| crystal | space group | method | result | observed |
|---|---|---|---|---|
| TaIrP | No. 62 | r²SCAN | a-axis lattice constant 6.065 Å; lattice parameter b 3.953 Å; length of lattice vector c 7.212 Å; calculated density 15.53 g/cm³; avg. NN distance r_NN 2.359 Å; average distance between Ir and its 12 nearest neighbours 2.739 Å | - |
| cubic antiperovskite Ca₃SnO | - | HSE06 | a-axis lattice constant 4.832 Å; calculated density 3.751 g/cm³; avg. NN distance r_NN 2.616 Å; average distance between Sn and its 12 nearest neighbours 3.417 Å | a = 4.827 Å (single crystal, 295 K, single-crystal X-ray diffraction) |